First-principles data

Crystal  Space group  Case  Functional  Remark  Result  measured
BaY2Te4  Pnma  -  an optimally tuned hybrid (PBE-based)  -  tuned short-range Fock exchange fraction α 39.3 %; quadratic spread of the Wannier function used to tune the functional 3.54 Å²  -
SrCo2P2  I4/mmm  -  DFT-PBEsol  -  bulk elastic modulus 93 GPa  -
orthorhombic MnAl4 intermetallic  Cmcm, orthorhombic  -  DFT (r2SCAN)  -  volume 14.8 Å³/atom  -
monoclinic Bi2Zn2Mn3In4Te8  C2, monoclinic  -  hybrid DFT (HSE06)  -  calculated minimum direct band gap 1.29 eV  -
tetragonal V5Mn4C2 (vanadium manganese carbide)  I4/mmm, tetragonal  -  DFT-PBEsol  -  calculated density 7.16 g/cc; ΔE vs. competing phases 42 meV per atom; total density of states (TDOS) at E_F 0.57 per eV per atom  -
tetragonal GaSnTaS5 (gallium tin tantalum sulfide)  P4/nmm, tetragonal  -  r²SCAN+rVV10  -  calculated density 4.40 g/cc; ΔE vs. competing phases 347 meV per atom; crystal binding energy relative to isolated atoms 4.31 eV atom⁻¹; total density of states (TDOS) at E_F 0.22 per eV per atom  -
InAl2TiO6  R32  -  r²SCAN+U  -  volume 11.9 Å³/atom  -
monoclinic Y5Ni2 intermetallic  C2/c, monoclinic  (2 0 -1) facet, no spin  DFT (r2SCAN)  -  E_vac − E_F 3.21 eV  -
hexagonal Ba2GaO3 (barium gallium oxide)  P6_3mc, hexagonal  -  DFT (r2SCAN)  -  net spin moment 0.00 Bohr magnetons per atom  -
LaNb3Te3O18  P-3m1  -  DFT-PBEsol  -  bulk elastic modulus 104 GPa  -
tetragonal GeTeS  I4/mmm, tetragonal  -  r²SCAN+rVV10  -  net spin moment 0.00 Bohr magnetons per atom  -
(0 0 1) triclinic Pr2B4O8ICl surface  P-1, triclinic  -  r²SCAN+rVV10  4f levels left out  ionization energy 7.12 eV  -
monoclinic Mg2BeO3 (magnesium beryllium oxide)  Pm, monoclinic  -  DFT (r2SCAN)  -  heat of formation -2.94 eV atom⁻¹  -
triclinic CrV3O7 (chromium vanadium oxide)  P-1, triclinic  -  r²SCAN+U  -  volume 10.0 Å³/atom  -
trigonal Cu2Sn3SiN4  P3, trigonal  -  r²SCAN+rVV10  -  calculated density 6.79 g/cc; ΔE vs. competing phases 100 meV per atom; crystal binding energy relative to isolated atoms 4.50 eV atom⁻¹  -
cubic Mn3Co intermetallic  Pm-3m, cubic  no spin  DFT (r2SCAN)  -  calculated density 9.05 g/cc; crystal binding energy relative to isolated atoms 3.14 eV atom⁻¹; total density of states (TDOS) at E_F 1.251 per eV per atom  -
monoclinic MoAu3P2 (molybdenum gold phosphide)  P2_1/m, monoclinic  -  r²SCAN+rVV10  -  net spin moment 0.00 Bohr magnetons per atom  -
tetragonal CoSn2O6 (cobalt tin oxide)  P4_2/mnm, tetragonal  -  r²SCAN+U+rVV10  -  volume 10.8 Å³/atom  -
CrReO4  P2/c  -  r²SCAN+U  -  maximum on-site magnetic moment 2.28 Bohr magnetons; magnetization 0.00 T; energy advantage of parallel spin alignment over the best alternative arrangement -113.6 meV per magnetic atom  CrReO4 (C2/m): ordered moment 1.91 μB (for Cr, 2 K, neutron powder diffraction)
triclinic ScGa3O6 (scandium gallium oxide)  P-1, triclinic  -  DFT (r2SCAN)  -  volume 11.1 Å³/atom  -
Zn2OS  I-42d  -  hybrid DFT (HSE06)  -  calculated E_gap 2.56 eV  ZnO0.5S0.5 (alloy): band gap 2.6 eV (film)
YCoC  P42/mmc  (102) surface  DFT-PBEsol  -  E_vac − E_F 3.47 eV  -
BaMnO2  C2/c  -  DFT (r2SCAN)  -  maximum on-site magnetic moment 3.60 Bohr magnetons; magnetization 0.00 T; energy advantage of parallel spin alignment over the best alternative arrangement -72 meV per magnetic atom  -
CaNb6Ga  P4/nmm  -  DFT (r2SCAN)  -  heat of formation -0.02 eV atom⁻¹  -